Q: What does r2SCAN+rVV10 give for MgO in the B1 (NaCl) phase ((001) epilayer on VN with no strain relaxation, I4/mmm structure, pseudocubic coordinates with a ≤ b) (remark: not checked against measurements)?
A: The a-axis length is 4.095 Å, the unit-cell dimension b is 4.095 Å, the lattice parameter c is 4.244 Å and the volume per formula unit is 17.79 Å³.

Q: What does r²SCAN give for MnP-type PtGe (Pnma) (axes b < a < c)?
A: The cell length a is 5.773 Å, the unit cell dimension b is 3.714 Å and the lattice parameter c is 6.125 Å.
When it is measured, a = 5.719, b = 3.697, c = 6.084 Å (diffraction, on the paper's own axes).

Task: estimate the r2SCAN+rVV10 result for a cell of 16 MgO formula units in the NaCl structure with 4 Ba substituting for Mg (one special quasirandom structure, stress-free, space group P1, pseudo-cubic axes ordered a ≤ b ≤ c) (remark: not checked against measurements; the rock-salt cell is probably only metastable; the rock-salt cell is partly reconstructed).
Answer: a-axis length 4.605 Å, unit-cell dimension b 4.724 Å, lattice parameter c 4.799 Å, volume per formula unit 26.05 Å³ and largest cell-angle deviation Δθ_max from 90° 2.5 degrees

Q: What does LDA give for CaZrO₃ perovskite ((001)-oriented film under -1% biaxial strain, space group P21/m, pseudocubic setting with a ≤ b) (remark: not checked against measurements)?
A: The a-axis length is 3.915 Å, the unit-cell dimension b is 3.915 Å, the lattice parameter c is 3.986 Å, the volume per formula unit is 61.05 Å³, the average bond angle at the anions bridging octahedra is 143.6 degrees and the largest cell-angle deviation Δθ_max from 90° is 2.1 degrees.

Q: What does r²SCAN give for cubic zirconium trialuminide?
A: The cell length a is 4.0863 Å.
Experiment gives Al3Zr (Pm-3m) a = 4.05 Å (L1_2, precipitate in Al-Li alloys).

Q: What does r2SCAN+rVV10 give for zinc blende Al0.75Sc0.25N with La on 4.17% of the cation sites (stress-free, one quasi-random Al34Sc12La2N48 cell) (remark: not checked against measurements)?
A: The cell length a is 4.538 Å.

Task: estimate the r²SCAN result for AlN in the NaCl (B1) structure containing 16.7% zinc and 16.7% titanium on the metal sites (zero stress, one Al₃₂Zn₈Ti₈N₄₈ special quasirandom structure (SQS)) (remark: not checked against measurements).
Answer: cell length a 4.129 Å

Q: What does LDA give for rutile-type TiO₂ with 1 substitutional Mg on the Ti sublattice and 1 vacancy on the O sublattice per 8-formula-unit cell (film orientation: (001), biaxial strain: 0%, space group: Cm, configuration: lowest in energy found, axes: ideal rutile cell with a ≤ b) (remark: not checked against measurements)?
A: The a-axis length is 4.565 Å, the unit-cell dimension b is 4.565 Å, the lattice parameter c is 2.952 Å, the volume per formula unit is 30.76 Å³ and the largest cell-angle deviation Δθ_max from 90° is 1.5 degrees.

Q: What does GGA-PBEsol give for zinc blende Ga₀.₇₅Sc₀.₂₅N doped with 12.5% In on the cation sites (zero stress, one Ga₃₀Sc₁₂In₆N₄₈ special quasirandom structure (SQS)) (remark: not checked against measurements)?
A: The cell length a is 4.644 Å.

Task: estimate the r2SCAN+rVV10 result for a rutile TiO₂/HfO₂ (100) superlattice (cation planes per layer: 3/3, stress: 0, space group: P2, axes: ideal rutile) (remark: not checked against measurements).
Answer: a-axis length 4.703 Å, unit-cell dimension b 4.688 Å, lattice parameter c 3.123 Å, volume per formula unit 34.43 Å³ and largest cell-angle deviation Δθ_max from 90° 0.4 degrees

Q: What does r2SCAN+rVV10 give for a perovskite cell of 8 BaZrO₃ units with 1 of its barium atoms replaced by calcium (stress-free, space group Pm, pseudocubic axes a ≤ b ≤ c) (remark: not checked against measurements)?
A: The a-axis length is 4.172 Å, the unit-cell dimension b is 4.177 Å, the lattice parameter c is 4.191 Å, the volume per formula unit is 73.04 Å³, the average bond angle at the anions bridging octahedra is 169.8 degrees and the largest cell-angle deviation Δθ_max from 90° is 0.1 degrees.

Task: estimate the RPBE result for CrB-type yttrium monosilicide (unit cell chosen so that c < a < b).
Answer: cell length a 4.310 Å, unit cell dimension b 10.640 Å and lattice parameter c 3.867 Å
Measurements on it find a = 4.251, b = 10.526, c = 3.826 Å (on the paper's own axes).

Task: estimate the LDA result for polar orthorhombic (Pca21) HfO₂ ((011)-oriented film, +1% biaxial strain) (remark: not checked against measurements).
Answer: cell length a 5.234 Å, cell length b 4.978 Å and lattice constant c 5.004 Å

Task: estimate the LDA result for polar Pca2₁ ZrO₂ containing Ca on 9.38% of cation sites together with compensating O-site vacancies on 4.69% of O sites (zero stress, one Zr₂₉Ca₃O₆₁ special quasirandom structure (SQS)) (remark: not checked against measurements; the polar phase is strongly distorted).
Answer: cell length a 5.164 Å, cell length b 5.061 Å and lattice constant c 5.078 Å

Task: estimate the r²SCAN result for wurtzite AlN with B on 4.17% of the cation sites ((0001) film at 0% biaxial strain, one quasi-random Al46B2N48 cell) (remark: not checked against measurements).
Answer: cell length a 3.086 Å and lattice constant c 4.946 Å

Task: estimate the r²SCAN result for KNi2In9 (P6/mmm).
Answer: cell length a 8.739 Å and lattice parameter c 4.346 Å
In experiments on it, a = 8.791, c = 4.238 Å (293 K, diffraction).